DFT results

| Compound | Space group | System | Functional | Remark | Result | lab value |
|---|---|---|---|---|---|---|
| Ag2CuCoO4 | No. 10 | temperature: 300 | Boltzmann equation in PET-OMat, on a structure that the potential relaxed and DFT didn't | without scattering by spins | MLIP-BTE ⟨κ_lat⟩ at 300 K 22.28 W/(m·K); lattice thermal conductivity along the most conductive direction at 300 K from the Boltzmann transport equation with a machine-learned potential 25.29 W/(m·K); smallest eigenvalue of κ_lat (ML potential, phonon BTE, T = 300 K) 17.97 W/(m·K); highest-to-lowest directional ratio of lattice thermal conductivity κ_l at 300 K obtained by solving the BTE with a machine learning potential (MLP) 1.41; Tr(κ_L)/3 of the isotope-pure crystal at 300 K from the phonon Boltzmann equation with an ML interatomic potential 22.67 W/(m·K); BTE-calculated a-axis lattice thermal conductivity κ_L at T = 300 K using a machine learning potential (MLP) 18.00 W/(m·K) | - |
| chalcopyrite ZGP | - | - | AMSET without the carriers' screening of phonons (r2SCAN's bands fitted to HSE06's, with spin-orbit coupling) | - | hole mobility at p = 10¹⁹ cm⁻³ and 600 K (AMSET) 66 cm² V⁻¹ s⁻¹ | - |
| Zr2Ti2N3 | No. 12 | - | r²SCAN | - | ratio of the second-largest to the largest principal plasma energy 0.91; solar absorptance of a flat surface 43 %; T_vis (daylight, 200 nm thick film) 0.00 %; −ε_1/ε_2 at 555 nm 0.00; reflectance R at λ = 555 nm 53 %; ΔR between polarizations at 555 nm 3 points | - |
| chalcopyrite-type LiPN2 | - | - | r²SCAN | - | shear modulus G 107 GPa; Young's modulus E 258 GPa | - |
| LiTl3Mo2O8 | P63mc | - | r²SCAN | - | V/N 18 Å3/atom | volume = 17.64 Å³/atom (298 K, diffraction) |
| BaP2 | No. 14 | (10-1) slab | r2SCAN+rVV10 | - | E_surf 0.7 J m⁻² | - |
| Ba5Au4 | No. 64 | - | r²SCAN | - | D_calc 7.57 g/cm3; ΔE vs. competing phases 1 meV per atom; E_coh 3.35 eV per atom; D(E_F) 0.71 per eV per atom | - |
| Ba2YCu3O7 (Y-123) | No. 47 | - | r2SCAN+rVV10 | - | maximum local moment m_max 0.40 Bohr magnetons; μ_0M 0.00 T; absolute value of the spin polarization at E_F 0.00 %; E(lowest non-FM order) − E(FM) -25 meV per magnetic atom | - |
| AgCd2InS4 | No. 8 | (11-2) slab | r2SCAN+rVV10 | - | E_surf 0.6 J m⁻² | - |
| Pd5P2 | No. 15 | - | r²SCAN | - | bulk modulus B_0 154 GPa | - |
| MnGaGe | P4/nmm | - | r²SCAN | - | bulk modulus B_0 76 GPa | - |
| W5Mo7 | No. 10 | - | r²SCAN | - | Drude plasma frequency calculated with r2SCAN 7.74 eV; r2SCAN resistivity of a square wire of width 8 nm at 300 K 12.5 μΩ·cm; Ziman resistivity ρ_e-ph at T = 77 K (r²SCAN) 0.67 μΩ·cm; τ_Drude (300 K, r2SCAN) 14.1 fs; phonon-limited temperature coefficient of resistivity α (r2SCAN, 300 K) 0.378 % per K; ρ_max/ρ_min over crystal directions in r2SCAN 1.02 | - |
| ordered CdSe0.2S0.8 | No. 36 | - | r2SCAN+rVV10 | - | V/N 26 Å3/atom | - |
| calcite-type lutetium borate | - | temperature: 300 | GGA-PBEsol | - | PBEsol phonon thermal conductivity in the c direction at 300 K from the Boltzmann transport equation 7.99 W/(m·K) | - |
| SnV4O12 | No. 5 | - | HSE | - | theoretical electronic band gap 4.2 eV | - |
| Fe17O18 | No. 2 | - | r2SCAN+U | - | D_calc 5.67 g/cm3; ΔE vs. competing phases 32 meV per atom | - |
| NpIr2 | Fd-3m | - | r²SCAN | - | maximum local moment m_max 3.59 Bohr magnetons; μ_0M 0.77 T; absolute value of the spin polarization at E_F 47 %; E(lowest non-FM order) − E(FM) 18 meV per magnetic atom | ordered moment = 0.6 μB (polycrystal, for Np, 237Np Mössbauer hyperfine field) |
| Fe4Ni | No. 69 | - | r2SCAN, from the optical spectrum | - | plasma frequency ω_p of the free electrons 6.61 eV | - |
| CdGa4As4Se | No. 160 | - | HSE | - | net spin moment 0.0 μB/atom | - |
| AgIn5S8 | No. 216 | - | an optimally tuned hybrid with spin-orbit coupling | - | theoretical electronic band gap 1.2 eV | AgIn5S8 (cubic spinel, Fd-3m): band gap = 1.8 eV (300 K, direct) |
| Cr2SiB2 | No. 65 | - | r²SCAN | - | D_calc 5.83 g/cm3; ΔE vs. competing phases 31 meV per atom; E_coh 5.11 eV per atom; D(E_F) 0.29 per eV per atom | - |
| CdZn2Te3 | Cc | (22-1) surface | r²SCAN | - | E_surf 0.4 J m⁻² | - |
| Ag2InGaSe4 | No. 82 | - | strained cells' levels (r2SCAN, without spin-orbit coupling) | - | conduction-band deformation potential 4.7 eV | - |
| NbCrGe | No. 189 | (11-21) slab | r2SCAN+rVV10 | - | E_surf 2.1 J m⁻² | - |
| ZrTiCo | No. 62 | - | r²SCAN | - | hyperbolic bandwidth 0.00 eV; C* (CIE L*C*h) 1; CIELAB lightness 79; CIELAB red–green component 0.00; CIELAB b* -1; smallest eigenvalue of the plasma frequency tensor 2.54 eV | - |
| Sc2Si2O7 (scandium disilicate) | No. 11 | - | r²SCAN | - | E_form -3.4 eV per atom | - |
| YFe2Ge2 | I4/mmm | - | r2SCAN, with independent particles | - | optical constant k of the film at 248 nm 2.08; refractive index n of the film at 248 nm 2.30 | - |
| CsK(BH4)2 | R-3m | - | HSE | - | theoretical electronic band gap 7.0 eV | - |
| AgGa3As2Te2 | P-4m2 | - | r2SCAN+rVV10 | - | net spin moment 0.0 μB/atom | - |
| ilmenite sodium bismuthate(V) | No. 148 | - | r2SCAN+rVV10 | - | lattice contribution to the thermal conductivity along a at 300 K (Boltzmann transport, r2SCAN functional) 6.98 W/(m·K); κ_ph(300 K) parallel to b from the Peierls–Boltzmann equation at the r²SCAN level 6.98 W/(m·K); κ_L,c(300 K) from DFT (r2SCAN) + phonon BTE 2.78 W/(m·K); phonon mean-free-path at a normalised accumulated thermal conductivity of 0.5 at 300 K (Peierls–Boltzmann equation, r²SCAN) 35.8 nm; isotope-pure κ_ph at T = 300 K, averaged over directions (BTE, r2SCAN) 5.58 W/(m·K); relative weight of four-phonon processes in the scattering of heat-conducting phonons at 300 K (r2SCAN Boltzmann transport) 7.4 % | - |
| Tm6Cu16Al7 | No. 225 | - | r²SCAN | - | bulk modulus B_0 108 GPa | - |
| MoMn2B4 | No. 71 | - | r²SCAN | - | hyperbolic bandwidth 0.00 eV; C* (CIE L*C*h) 2; CIELAB lightness 78; CIELAB red–green component 0.00; CIELAB b* 2; smallest eigenvalue of the plasma frequency tensor 4.20 eV | - |